DFT results

[GFN1-xTB (tight binding)] zirconium(IV) selenide (ZrSe2), two-dimensional structure (remark: without LO-TO splitting): highest zone-center phonon frequency = 208 cm⁻¹
[DFT-PBEsol] hexagonal LiBaP (P-62m, hexagonal): volume = 24.8 Å³ per atom
[PBE+SOC] Ge2SSe, two-dimensional structure, +1% biaxial strain in its plane: calculated band gap = 1.52 eV
[PW91] Zr2CSn MAX phase: calculated band gap = 0.00 eV
[DFT (LDA)] tetragonal copper difluoride (CuF2) (P4_2/mnm, tetragonal): net magnetic moment = 0.00 μB per atom
[MACE-MPA-0 (machine-learned potential)] orthorhombic Pb3ZrSn2O9 (Cmmm, orthorhombic): volume = 14.3 Å³ per atom
[AM05] bronze-phase titanium(IV) oxide, +2.4% biaxial strain in the (001) plane (remark: doubtful): mean electron effective mass = 2.77 electron masses [lab value: unstrained TiO2 (anatase, I41/amd): electron mass = 1 m_e (smallest effective mass, slightly oxygen-deficient)]
[DFT-PBEsol] β-Mg3As2 (P-3m1): elastic constant C33 = 94.31 GPa, elastic constant C44 = 27.24 GPa, Poisson's ratio (Hill average) = 0.301, longitudinal speed of sound in a polycrystal = 5.097 km/s, transverse speed of sound in a polycrystal = 2.718 km/s, elastic Debye temperature = 327.6 K
[GFN1-xTB (tight binding)] niobium(IV) selenide (NbSe2), two-dimensional structure, +2% biaxial strain in its plane: density of states within about 0.2 eV of the Fermi level = 1.603 states/eV per atom, energy relative to the unstrained cell = 4.955 meV/atom, mean in-plane stress, positive in tension = 1.128 N/m
[PET-OMat-S (machine-learned potential)] tetragonal Sn2GeC (P-4m2, tetragonal), +2% biaxial strain in the (001) plane: volume = 23.1 Å³ per atom
[DFT-PBEsol] GaSe, sheet, +1.6% biaxial strain in its plane: energy relative to the unstrained cell = 3.990 meV/atom, mean in-plane stress, positive in tension = 1.401 N/m
[LAK] cubic LiAg2Al (Fm-3m, cubic): volume = 16.6 Å³ per atom [lab value: volume = 15.74 Å³/atom (diffraction)]
[DFT-PBEsol] monoclinic YScNb2O8 (P2, monoclinic), -0.75% biaxial strain in the (001) plane: hole mass (harmonic mean over directions) = 1.957 m_e, energy relative to the unstrained cell = 0.861 meV/atom, mean in-plane stress, positive in tension = -1.258 GPa
[DFT-PBEsol] orthorhombic Zr3CN2 (Immm, orthorhombic), -1% uniaxial strain along [001]: volume = 12.0 Å³ per atom
[DFT-r2SCAN] cubic Rb2PbCuBr6 (Fm-3m, cubic), on the lattice of Cs2PbCuBr6: mean distance to the nearest neighbour = 2.894 Å, mean distance from the Rb site to its 12 nearest neighbours = 3.906 Å
[PET-OMat-S (machine-learned potential)] Nb2Cr2CN (P4mm), -3% uniaxial strain along [100]: energy relative to the unstrained cell = 10.16 meV/atom, uniaxial stress, positive in tension = -9.830 GPa
[WC] cubic nickel monoaluminide (NiAl) (P2_13, cubic), on the lattice of PtAl: calculated band gap = 0.00 eV [lab value: unstrained NiAl (CsCl structure, Pm-3m): band gap = 0 eV (metallic, no gap)]
[DFT-PBE] trigonal Cu2InGaO4 (P-3m1, trigonal) (remark: doubtful): static dielectric constant = 10.4
[DFT-HSE06] trigonal Sc2Ge2Te5 (P-3m1, trigonal), +1.6% biaxial strain in the (0001) plane: calculated smallest direct gap = 1.047 eV
[HSEsol] NiSBr, two-dimensional structure (remark: doubtful: this k-mesh is coarse for a metal): work function = 5.49 eV
[PET-OMat-S (machine-learned potential)] monoclinic InGaAsSb (Pm, monoclinic): volume = 29.8 Å³ per atom
[DFT-r2SCAN] ScMnCo (Imma) (remark: not the ground state): density of states within about 0.2 eV of the Fermi level = 0.790 states/eV per atom, spin polarisation near the Fermi level = -23.21 %, largest spin moment on one atom = 1.875 μB
[TPSS] tetragonal Fe2CoNi (P4/mmm, tetragonal), +0.5% biaxial strain in the (100) plane: density of states within about 0.2 eV of the Fermi level = 1.142 states/eV per atom, mean Fermi velocity = 2.436 10⁵ m/s, spin polarisation near the Fermi level = -75.31 %, largest spin moment on one atom = 2.711 μB
[DFT-PBEsol] orthorhombic WMo2N3 (Cmc2_1, orthorhombic), +1.5% biaxial strain in the (001) plane, other dimensions held: density of states within about 0.4 eV of the Fermi level = 0.469 states/eV per atom, energy relative to the unstrained cell = 11.16 meV/atom, mean in-plane stress, positive in tension = 12.05 GPa